DFT results

| Formula | Symmetry | System | experiment | Functional | Remark | Magnetic moment [Bohr magnetons per atom] |
|---|---|---|---|---|---|---|
| NaFeSn₂O₆ | C2/c | - | - | r²SCAN | not the ground state | 0.50 |
| cadmium pyrovanadate | C2/m | - | - | PBE+U | - | 0.00 |
| Ag3CuCo2Sn2 | Amm2 | -1.5% uniaxial strain along [100] | - | GGA-PBEsol | - | 0.29 |
| Mn₃Pt | Pm3̄m | - | - | GGA-PBE | not the ground state | 0.45 |
| VPt₃Se₈ | P3̄m1 | - | - | GGA-PBE | - | 0.14 |
| Cu₂Co₃Ni₃ | P4̄m2 | - | - | GGA-PBEsol | - | 0.83 |
| CuVOTe | P4/nmm | - | - | GGA-PBE | - | 0.52 |
| MgCuZn₄O₆ | P3m1 | at 4 gigapascals | - | GGA-PBE | - | 0.04 |
| VSnS₄ | Cmmm | at 1.5 gigapascals | - | GGA-PBE | - | 0.18 |
| Lu2Cr4Si3P2 | Ibam | - | - | GGA-PBE | - | 0.00 |
| K₃MnF₇ | P4/mbm | - | - | r²SCAN | - | 0.27 |
| Mn3Fe2Ni5 | P4/mmm | +1.5% biaxial strain in the (001) plane | - | GGA-PBEsol | - | 1.98 |
| TiVO₄ | P4̄2₁m | uniaxially strained by +2% along [110], zero transverse strain | - | GGA-PBEsol | - | 0.17 |
| L10 NiFe | P4/mmm | +0.5% biaxial strain in the (001) plane | unstrained NiFe (alloy, Fm-3m): saturation moment per atom 1.64 μB (magnetic induction) | r²SCAN | - | 1.76 |
| CoIr2 | P-3m1 | +2% biaxial strain in the (0001) plane | - | r²SCAN | - | 0.62 |
| W2VN3 | P-6 | - | - | LAK | doubtful | 0.23 |